DFT results

According to r2SCAN, tantalum(III) nitride (No. 194) (remark: doubtful) has a mean magnitude of the group velocity on the Fermi surface of 5.180 10⁵ m/s. According to r2SCAN, RuCu2Al6 (No. 164) (remark: doubtful: it includes the strain energy of another functional's geometry) has a formation enthalpy of -0.3 eV/atom. According to PET-OMat-S (machine-learned potential), zinc-blende cadmium monosulfide (No. 216) has a formation enthalpy of -0.6 eV/atom. In the lab, it shows a formation enthalpy of -147.6 kJ/mol (powder, 298 K, oxide melt drop solution calorimetry). At the PBE level, rhombohedral KNbO3 (R3m) shows a V/N of 13 Å³ per atom. Experimentally, KNbO3 (P4mm) has a volume of 12.98 Å³/atom (diffraction).